First-principles data

Measurements on unstrained SeO2 (P42/mbc) find a volume of 14.58 Å³/atom (139 K, diffraction).
Q: What does HSE06+D3 give for SeO2 (selenium dioxide) (Pmc2_1, orthorhombic) (+2% biaxial strain in the (010) plane)?
A: The volume is 15.3 Å³ per atom.

Q: What does PBEsol give for Pd6NiIn2 (C2/m)?
A: The volume is 15.2 Å³ per atom.

Q: What does rev-vdW-DF2 give for CdLiI3 (C2/m, monoclinic) (+1.6% uniaxial strain along [100])?
A: The volume is 37.6 Å³ per atom.

Task: estimate the r2SCAN result for Al2Ni3Co (Pmmm, orthorhombic) (spins parallel) (remark: doubtful).
Answer: volume 11.5 Å³ per atom

Q: What does r2SCAN+rVV10 give for CrCu2Se4 (I-42m, tetragonal) (+2% uniaxial strain along [001])?
A: The volume is 22.2 Å³ per atom.

Task: estimate the r2SCAN result for V7Ta (I4/mmm, tetragonal) (at 8 GPa).
Answer: volume 13.4 Å³ per atom

Q: What does MACE-MPA-0 (machine-learned potential) give for In3P2Sb (I4/mmm) (at 2 GPa)?
A: The volume is 23.0 Å³ per atom.

In experiments on Ca2CuO3 (Immm) at ambient pressure, the volume is 12.56 Å³/atom (diffraction).
Q: What does MACE-MPA-0 (machine-learned potential) give for Ca2CuO3 (dicalcium cuprate) (Immm, orthorhombic) (at 5 GPa)?
A: The volume is 12.4 Å³ per atom.

In the lab, SiF4 (I-43m) shows a volume of 15.83 Å³/atom (diffraction).
Q: What does r2SCAN+D3(BJ) give for SiF4 (Fdd2)?
A: The volume is 14.5 Å³ per atom.

Task: estimate the MACE-MPA-0 (machine-learned potential) result for Cu8RuCoPt4 (P2/m, monoclinic).
Answer: volume 13.3 Å³ per atom

Q: What does WC give for Pt6Ti2B (Fm-3m, cubic)?
A: The volume is 14.6 Å³ per atom.

Q: What does PBEsol give for MnZnSi (P4/nmm, tetragonal) (remark: not the ground state)?
A: The volume is 13.3 Å³ per atom.

Q: What does LDA+U give for KRbU2O6 (Fm-3m) (+1% uniaxial strain along [111])?
A: The volume is 15.8 Å³ per atom.

Q: What does r2SCAN+rVV10 give for Ni3Co (P-6m2, hexagonal)?
A: The volume is 10.5 Å³ per atom.

As measured, unstrained Sr2Bi2O2Se3 (P21/c) has a volume of 24.33 Å³/atom (295 K, diffraction).
Q: What does MACE-MPA-0 (machine-learned potential) give for Sr2Bi2O2Se3 (C2/m) (+3% biaxial strain in the (001) plane)?
A: The volume is 26.6 Å³ per atom.

Q: What does PET-OMat-S (machine-learned potential) give for trirutile copper(II) tantalate (-3% uniaxial strain along [110])?
A: The volume is 11.6 Å³ per atom.